r2SCAN+D3(BJ) predicts that Y₃InO₆ (Pc, No. 7) has a volume per atom of 13.5 Å3/atom. MACE-MPA-0 (machine-learned potential) predicts that Hf₄Ni₄Si₃Ge (P4̄3m, No. 215) has a volume per atom of 16.2 Å3/atom. PBEsol predicts that PtSnS (P2₁3, No. 198) has a volume per atom of 19.0 Å3/atom. PET-OMat-S (machine-learned potential) gives GaAlPN (I2₁2₁2₁, No. 24) a volume per atom of 15.3 Å3/atom. PET-OMAD-S+D3(BJ) (machine-learned potential) gives SnO (Pmn2₁, No. 31) a volume per atom of 16.5 Å3/atom. In the lab, SnO (P4/nmm) shows a volume of 17.48 Å³/atom (diffraction). PET-OMat-S (machine-learned potential) gives RuPt₄ (Immm, No. 71) a volume per atom of 15.2 Å3/atom. PBE gives Ge2STe (Cm) a volume per atom of 24.6 Å3/atom. LDA predicts that chalcopyrite ZnGeP2 (I-42d) has a volume per atom of 19.2 Å3/atom. In experiments on it, the volume is 20.05 Å³/atom (diffraction). PBEsol gives B2 RhAl (Pm-3m) a volume per atom of 13.1 Å3/atom. PET-OMat-S (machine-learned potential) predicts that TaPtSi2 (Pmn21) has a volume per atom of 16.0 Å3/atom. PET-MAD-S 1.6+D3(BJ) (machine-learned potential) gives MgSn₂Br₆ (P3̄1m, No. 162) a volume per atom of 31.0 Å3/atom. PBE predicts that ordered Mg₀.₆Zn₀.₄O (I4/mmm, No. 139) has a volume per atom of 9.8 Å3/atom.